Computed values

zinc blende BeO
functional: SCAN
remark: without LO-TO splitting
highest optical phonon frequency at Γ: 719 cm^-1
experiment: BeO (bromellite, P63mc): highest zone-centre phonon 1097 cm⁻¹ (Raman)

Hf$_{3}$Nb$_{2}$C$_{5}$ (R$\bar{3}$m)
functional: MACE-MPA-0 (machine-learned potential)
remark: without LO-TO splitting
highest optical phonon frequency at Γ: 687 cm^-1

ZnSiN$_{2}$ (R$\bar{3}$m)
functional: GGA-PBE
remark: without LO-TO splitting
highest optical phonon frequency at Γ: 704 cm^-1

CoPt (Imm2)
functional: MACE-MPA-0 (machine-learned potential)
remark: without LO-TO splitting
highest optical phonon frequency at Γ: 212 cm^-1

Si$_{6}$C$_{5}$ (C2/m)
functional: MACE-MPA-0 (machine-learned potential)
remark: without LO-TO splitting
highest optical phonon frequency at Γ: 678 cm^-1

PtCuNi (F$\bar{4}$3m)
functional: PET-OMat-S (machine-learned potential)
remark: without LO-TO splitting
highest optical phonon frequency at Γ: 259 cm^-1

ordered Rb$_{0.5}$K$_{0.5}$HgF$_{3}$ (P4/mmm)
functional: SevenNet-l3i5 (machine-learned potential)
remark: without LO-TO splitting
highest optical phonon frequency at Γ: 362 cm^-1

HfSnGe$_{2}$O$_{8}$ (Cm)
functional: MACE-MPA-0 (machine-learned potential)
remark: without LO-TO splitting
highest optical phonon frequency at Γ: 734 cm^-1

TaHfC$_{2}$ (P4/mmm)
functional: PET-OMat-S (machine-learned potential)
remark: without LO-TO splitting
highest optical phonon frequency at Γ: 625 cm^-1

wurtzite MgO (P63mc), +1.5% biaxial strain in the (11-20) plane
functional: GGA-PBEsol
remark: without LO-TO splitting
highest optical phonon frequency at Γ: 520 cm^-1
experiment: unstrained MgO (rocksalt, Fm-3m): highest zone-centre phonon 401 cm⁻¹ (powder, IR absorption)

WS$_{3}$ (P4/nmm)
functional: r²SCAN
remark: doubtful: it relaxed to a cell whose proportions differ from the given one's by over 8%; without LO-TO splitting
highest optical phonon frequency at Γ: 541 cm^-1

CrFeSTe (P3m1)
functional: SevenNet-l3i5 (machine-learned potential)
remark: doubtful: it relaxed to a cell whose proportions differ from the given one's by over 8%; without LO-TO splitting
highest optical phonon frequency at Γ: 373 cm^-1

Sr3Nb2S7 (C2/m)
functional: PET-OMat-S (machine-learned potential)
remark: without LO-TO splitting
highest optical phonon frequency at Γ: 388 cm^-1

Ca2SbPO6 (Fm-3m), at 8 GPa
functional: GGA-PBE
remark: without LO-TO splitting
highest optical phonon frequency at Γ: 820 cm^-1

ordered AlP$_{0.5}$As$_{0.5}$ (P$\bar{4}$m2), +2% uniaxial strain along [110]
functional: GGA-PBEsol
remark: without LO-TO splitting
highest optical phonon frequency at Γ: 432 cm^-1

ordered TaAs$_{0.5}$P$_{0.5}$ (P$\bar{6}$m2)
functional: r²SCAN
remark: without LO-TO splitting
highest optical phonon frequency at Γ: 370 cm^-1

Cs2InBiF6 (Fm-3m)
functional: LDA
remark: without LO-TO splitting
highest optical phonon frequency at Γ: 428 cm^-1

tetragonal SrTiO$_{3}$
functional: GGA-PBEsol
remark: without LO-TO splitting
highest optical phonon frequency at Γ: 819 cm^-1
experiment: SrTiO3 (cubic perovskite, Pm-3m): highest zone-centre phonon 544 cm⁻¹ (single crystal, 300 K, infrared ellipsometry)

ordered Sc$_{0.5}$Al$_{0.5}$N (P4/mmm)
functional: GGA-PBEsol
remark: without LO-TO splitting
highest optical phonon frequency at Γ: 630 cm^-1

InGaSe2 (R3m)
functional: LDA
remark: without LO-TO splitting
highest optical phonon frequency at Γ: 271 cm^-1

Al2TeSe (R3m)
functional: CHGNet 0.3.0+D3(BJ) (machine-learned potential)
remark: without LO-TO splitting
highest optical phonon frequency at Γ: 402 cm^-1

ordered In$_{0.5}$Ga$_{0.5}$P$_{0.5}$As$_{0.5}$ (P3m1), -3% uniaxial strain along [0001]
functional: PBE+D3(BJ)
remark: without LO-TO splitting
highest optical phonon frequency at Γ: 361 cm^-1

ZnSeO$_{4}$ (F$\bar{4}$3m)
functional: GGA-PBEsol
remark: without LO-TO splitting
highest optical phonon frequency at Γ: 824 cm^-1

CdI2-type PdTe$_{2}$, at 4 GPa
functional: PET-MAD-S 1.6 (machine-learned potential)
remark: without LO-TO splitting
highest optical phonon frequency at Γ: 186 cm^-1